DFT results

Task: estimate the SevenNet-l3i5 (machine-learned potential) result for LiZn2GaSe4 (I-42m).
Answer: volume per atom 23.7 Å³ per atom

Q: What does r2SCAN meta-GGA give for PdAu2Sn4 (R-3m)?
A: The volume per atom is 23.0 Å³ per atom.

Task: estimate the N12 result for ScPt2Zn3 (P6/mmm).
Answer: volume per atom 16.0 Å³ per atom

Q: What does DFT (PBEsol) give for Ca3STe2 (P-3m1)?
A: The volume per atom is 28.0 Å³ per atom.

Q: What does HSE06 hybrid DFT give for CuInAl3GaSe8 (R3m)?
A: The volume per atom is 22.0 Å³ per atom.

Measurements on ZnO (P63mc) find a volume of 11.80 Å³/atom (diffraction).
Task: estimate the PET-MAD-S 1.6 (machine-learned potential) result for zincite (ZnO).
Answer: volume per atom 11.8 Å³ per atom

Task: estimate the mBEEF result for Pb3CdTe4 (P4/mmm).
Answer: volume per atom 32.9 Å³ per atom

When PrAlO3 (R-3c) is measured, the volume is 10.78 Å³/atom (diffraction).
Q: What does rMS-RPBEl give for rhombohedral PrAlO3 (remark: doubtful: the cell isn't fully relaxed)?
A: The volume per atom is 10.8 Å³ per atom.

Task: estimate the EAM (force field) result for Mo2Al (I4/mmm) (remark: doubtful: it relaxed to a cell whose proportions differ from the given one's by over 8%).
Answer: volume per atom 16.2 Å³ per atom

Q: What does HSE06+D3(BJ) give for HfZrTiTe6 (R3)?
A: The volume per atom is 26.8 Å³ per atom.

Task: estimate the r2SCAN+D3(BJ)-ATM result for VRhZn (P4/nmm).
Answer: volume per atom 13.3 Å³ per atom

Q: What does r2SCAN meta-GGA give for In7P3As4 (R3m)?
A: The volume per atom is 27.3 Å³ per atom.